First-principles data

Calculations on the (0001) surface of hcp Lu (t_film = 16.4 Å) with PBE yield a surface energy of 1.17 J/m2.

Calculations on a V_Sb[0] center (site 3 of 3) in InSb3Te6 in #8 (30-atom simulation cell, with respect to the elemental phases) with r2SCAN+D3(BJ) yield a formation energy of 1.62 eV.

Calculations on the (110) surface of Heusler MnNi2Sb in Fm-3m (8.4 Å film) with r2SCAN (remark: doubtful: it includes the strain energy of another functional's geometry) yield a surface energy of 0.96 J/m2.

With EAM (force field), we obtain for FePtNi in #156 a volume of 12.1 Å³/atom.

Calculations on a sheet of GeSb2Te4 in R3m (1 layer) with r2SCAN+rVV10 (remark: doubtful) yield an electron affinity of 4.16 eV.

With RPBE, we obtain for an As_Si center (next to 2 Ge, 3 Mo, 3 Si and 2 W) in W2MoSi4Ge2 in #5 (1 of 12 replaced) a calculated gap between filled and empty levels of 0.000 eV.

With PBE, we obtain for Al2CTe in R3m a formation energy of 0.03 eV/atom.

With r2SCAN, we obtain for Mo2CoS4 in #12 (remark: doubtful: it includes the strain energy of another functional's geometry) a formation energy of -0.72 eV/atom.

Calculations on W substituting for In in InGaAl2O6 in R3 (1 in 4) with PBE yield a net spin moment of the cell of 2.927 μB.

Experiment gives ZrTiO4 (alloy, Pbcn) a Young's modulus of 161 GPa (impulse excitation on ceramics of several porosities). Calculations on ZrTiO4 in #26 with PBEsol yield a shear modulus (Hill average) of 22.61 GPa and a Young's modulus (Hill average) of 57.59 GPa.

Calculations on a V_Ga[0] center (site 2 of 3) in GaAlN2 in #8 (24-atom simulation cell) with PBEsol yield a mean outward shift of the defect site's first shell of neighbours of 0.187 Å and a largest shift of a host atom of 0.243 Å.

With r2SCAN, we obtain for a Cl_S center (site 3 of 3) in Al2S3 in #9 (1 of 18 replaced) (remark: doubtful: it includes the strain energy of another functional's geometry) a substitution energy of 1.39 eV.